DFT results

LiNiO2 [P21/c] by r2SCAN meta-GGA (remark: the magnetic order is undecided) -> total magnetic moment per atom 0.00 μB/atom
SrLiAs [#194] by r2SCAN meta-GGA -> total magnetic moment per atom 0.00 μB/atom
K3AuSe2 [R-3c] by DFT (PBE) -> total magnetic moment per atom 0.00 μB/atom
MnZnF4 [#14] by r²SCAN+U -> total magnetic moment per atom 0.00 μB/atom
BaNiN [Cmcm] by r2SCAN meta-GGA -> total magnetic moment per atom 0.00 μB/atom
ScFeMnO4 [#115] by r2SCAN meta-GGA -> total magnetic moment per atom 0.00 μB/atom
Al2MgTe4 [#121] by HSEsol -> total magnetic moment per atom 0.00 μB/atom
Hg3Se2S [#5] by HSE06+D3 -> total magnetic moment per atom 0.00 μB/atom
trirutile MnSb2O6 by r²SCAN+U -> total magnetic moment per atom 0.00 μB/atom; vs experiment: MnSb2O6 (trigonal chiral layered, P321): saturation moment per atom = 0.5444 μB (powder, in a saturating field, 2.4 K, pulsed-field magnetisation)
BaAgRuO5 [Imma] by r2SCAN meta-GGA -> total magnetic moment per atom 0.30 μB/atom
Ca5Sb3 [#193] by DFT (PBE) -> total magnetic moment per atom 0.10 μB/atom
Mn6Pt9Ga4 [C2/m] by r2SCAN meta-GGA -> total magnetic moment per atom 0.00 μB/atom